Simulation summary

crystal & symmetry & system & method & remark & mean atomic volume [A^3/atom] & experiment \\
\hline
Cd₃Y₄Fe₂ & P2/m & - & DFT-HSE06 & doubtful: it relaxed to a cell whose proportions differ from the given one's by over 8% & 24 & - \\
ordered Sr₀.₅Ca₀.₅O & R3̄m & +1% isotropic strain within the (0001) plane & DFT-PBEsol & - & 15 & - \\
LiLa₂RuO₆ & C2/m & -1.2% isotropic strain within the (001) plane & DFT-PBEsol & - & 12 & unstrained LiLa2RuO6 (P21/c): volume = 12.20 Å³/atom (diffraction) \\
NaBiTi2O6 & C2/m & - & DFT-r2SCAN & - & 15 & - \\
C₁₆H₂₂Br₆F₂Sb₂Sn & P1̄ & - & vdW-DF2 & - & 15 & - \\
ZrGa2-type TiAl₂ & - & P = 1.5 GPa & DFT-PBEsol & - & 15 & TiAl2 (Cmmm) at ambient pressure: volume = 16.09 Å³/atom (diffraction) \\
NbPt5Zn2 & I4/mmm & - & DFT-r2SCAN & - & 15 & - \\
Sb₄Te₃ & R3̄m & -0.75% isotropic strain within the (0001) plane & rev-vdW-DF2 & - & 32 & unstrained Sb4Te3 (R-3m): volume = 31.50 Å³/atom (293 K, diffraction) \\
ordered HfTaS₂.₅Se₁.₅ & P3m1 & P = 6 GPa & rev-vdW-DF2 & - & 19 & - \\
Ti₆NO & R3̄ & - & SevenNet-l3i5 (machine-learned potential) & - & 14 & - \\
Al2Ni & Pnma & - & EAM (force field) & - & 13 & - \\
CdMg7S6Se2 & P3m1 & +1% biaxial strain in the (0001) plane & DFT-r2SCAN & - & 24 & - \\
wolframite-type InVO4 & P2/c & - & CHGNet 0.3.0 (machine-learned potential) & - & 12 & InVO4 (Cmcm): volume = 13.53 Å³/atom (diffraction) \\
MgMnCu4Zn2 & P4/mmm & +3% biaxial strain in the (100) plane & DFT-PBEsol & - & 13 & - \\
Br & Cmce & - & DFT (LDA) & - & 27 & volume = 32.57 Å³/atom (123 K, diffraction) \\
Ru₆Sn₅P & Immm & - & DFT-r2SCAN & - & 16 & - \\